Calculated properties

According to WC, monoclinic intermetallic Sr₂Ta₂Ir₄Ga [C2/m] (remark: doubtful: it includes the strain energy of another functional's geometry) has an E_form of -0.41 eV/atom. According to PBEsol, orthorhombic intermetallic Fe₃Co₆InAl₂ [Immm] (-3.6% biaxial strain parallel to (001)) has an electronic density of states near the Fermi level (within about 0.4 eV) of 0.517 states/eV per atom, a spin polarisation near the Fermi level of -15.66 %, a maximum site-projected spin moment of 2.690 μB and an average in-plane stress (tensile positive) of -17.57 GPa. According to PBE, hexagonal erbium iron cobalt phosphide Er₂Fe₆Co₆P₇ [P-6] has a length of lattice vector a of 8.956 Å and a lattice parameter c of 3.603 Å. At the r2SCAN level, double perovskite Lu₂CoMnO₆ shows a net magnetic moment μ of 0.60 μ_B/atom. Measurements on Lu2CoMnO6 (P21/c) find a saturation moment per atom of 0.6 μB (monoclinic double perovskite, ceramic, in a saturating field, 0.5 K, pulsed-field extraction magnetometry).